Formula, Symmetry, Case, expt., Theory, Remark, Result
Ba2CoB2O6, R-3m, "+3.6% biaxial strain in the (0001) plane, other dimensions held", -, optB88-vdW, "doubtful: the average over energy may be far from the value at the Fermi level itself, and can even change the other way", mean density of states in a window of roughly ±0.4 eV centred on EF 0.336 states/eV per atom
orthorhombic N, C222_1, at 1 gigapascals, "N2 (Pa-3): optical gap 8.5 eV (film, 6 K, VUV absorption)", HSE06+D3, -, calculated energy band gap 9.2 eV
monoclinic BiCrCl6, C2, -, -, rVV10, -, electron effective mass m* 1.93 mₑ
monoclinic La2SiO5, C2/c, -1.5% (001) biaxial strain, -, r2SCAN, -, longest Si–neighbour distance in the first coordination sphere 1.650 Å; strain along the (001) plane normal 0.858 %
rhombohedral Cd3ZnSe4, R3m, -, -, r2SCAN, -, bulk elastic modulus 54 GPa
cubic Rb2LiAsF6, Fm-3m, -3.6% [001] uniaxial strain, -, HSE06, -, atomic volume 15 Å³/atom
cubic UPt4Cu, F-43m, -, -, rVV10, "doubtful: the cells may be in different spin or electronic states, so their differences needn't come from the stated change", mean density of states in a window of roughly ±0.2 eV centred on EF 1.499 states/eV per atom
orthorhombic La3Rh4Ge4, Immm, -1.5% (001) biaxial strain, -, PBEsol, -, mean density of states in a window of roughly ±0.4 eV centred on EF 0.549 states/eV per atom; E(ε) − E(0) 4.794 meV/atom; average in-plane stress (tensile positive) -2.612 GPa
tetragonal NaGaGeSe4, I-4, -, -, r2SCAN, -, atomic volume 27 Å³/atom
tetragonal BiAsO4, I4_1/amd, -, "BiAsO4 (β, I41/a): refractive index 2.2 (at 589 nm, only one index listed)", PBEsol, -, lowest ω_opt(Γ) (< 0 if imaginary) 63.34 cm-1; one-third of the trace of the high-frequency dielectric tensor 4.926; photon energy at which the absorption coefficient reaches 10 μm⁻¹ 3.342 eV; power reflection coefficient at 589 nm 17.20 %; index of refraction at 589 nm 2.417; optical extinction coefficient at a wavelength of 589 nm 0.000
C20H12N4S4, C2/c, -, "volume 11.37 Å³/atom (293 K, diffraction)", PET-OMat-S+D3(BJ) (machine-learned potential), -, atomic volume 11 Å³/atom
Al2Co, I41/amd, -, -, PBEsol+DMFT, -, calculated energy band gap 0.0 eV